First-principles data

Within HISS, In2BiSb in P-4m2 is found to have a mean atomic volume of 36 Å3/atom.
Within PBEsol on HSE06 bands+SOC, ordered Ga0.25Al0.75N in R-3m (-2% biaxial strain in the (0001) plane) is found to have an orientation-averaged electron mobility at 300 K of 471.7 cm² V⁻¹ s⁻¹, an electron mobility at 300 K averaged over directions in the strained plane of 451.1 cm² V⁻¹ s⁻¹ and an electron drift mobility at 300 K, perpendicular to the strain plane of 512.8 cm² V⁻¹ s⁻¹. When Ga0.25Al0.75N (alloy, P63mc) is measured, the electron mobility is 24 cm²/(V s) (film, 7.3e+18 carriers per cm³, n-type, Si-doped).
Within r2SCAN+D3(BJ)-ATM, SrZrAs2O8 in C2/m is found to have a mean atomic volume of 15 Å3/atom.
Within GGA-PBEsol, FrNa2AsS4 in I-42m (+2.25% biaxial strain in the (100) plane, other dimensions held) is found to have a static k value of 8.
CsO in Cmce (+0.75% uniaxial strain along [010]) was studied in HSE, where its calculated band gap E_g equals 3.3 eV.
Within GGA-PBEsol, ScPdNiIn in F-43m is found to have an electronic density of states near the Fermi level (within about 0.2 eV) of 0.553 states/eV per atom, a Fermi-surface average of v_F of 5.549 10⁵ m/s, a G_H of 46.43 GPa, an E_VRH of 125.0 GPa, a C11 of 168.5 GPa and a C12 of 118.6 GPa.
ordered W0.5Mo0.5Ge0.5Si1.5 in Amm2 was studied in TM, where its electronic density of states near the Fermi level (within about 0.2 eV) equals 0.092 states/eV per atom.
Within r2SCAN+D3(BJ), Ag2HgI4 in I-42m is found to have a mean atomic volume of 37 Å3/atom. In the lab, Ag2HgI4 (I-4) shows a volume of 36.01 Å³/atom (diffraction).